Computed values

GLLB-SC run on Ge1 O8 Si3 (space group Pmmm, #47), +2.4% biaxial strain in the (001) plane finished: electron band mass = 0.42 m₀
GFN1-xTB (tight binding) run on wurtzite indium(III) arsenide (remark: without LO-TO splitting) finished: highest-frequency Γ mode without LO–TO splitting = 232 1/cm; vs experiment: InAs (P63mc): highest zone-centre phonon 217.2 cm⁻¹ (nanostructure, 78 K, Raman scattering)